MgZn3S3Se (space group R3m, #160), with the lattice vectors of CdZn3S3Se by mBJ => theoretical minimum direct band gap 3.517 eV
Pb2AlNbO6 (space group Fm-3m, #225), applied [001]–[110] shear of +1.2% by HSE06 => theoretical minimum direct band gap 3.713 eV
Bi3SbS4Br4 (space group P1, #1), (100) in-plane biaxial strain of +2.4% by HSE06+D3(BJ) => theoretical minimum direct band gap 2.411 eV, total energy per atom referenced to zero strain 5.236 meV per atom, average in-plane normal stress (+ tensile, − compressive) 1.263 GPa
Pb2Sn2HgS5 (space group Cm, #8) by HSE06 => theoretical minimum direct band gap 1.033 eV
CdSiN2 (space group I-42d, #122) by M06-HF => theoretical minimum direct band gap 10.27 eV
CsClF6 (space group R-3m), -2% uniaxial strain along [11-20] by r²SCAN+rVV10 => theoretical minimum direct band gap 3.546 eV
CuCd2InSe4 (space group Cm, #8), +2% biaxial strain parallel to (010), zero out-of-plane strain by HSE06 => theoretical minimum direct band gap 0.576 eV [measured: unstrained CuCd2InSe4 (alloy, F-43m): band gap 1.05 eV]
Sc2InN3 (space group Pmmm, #47) by RS-DDH => theoretical minimum direct band gap 1.647 eV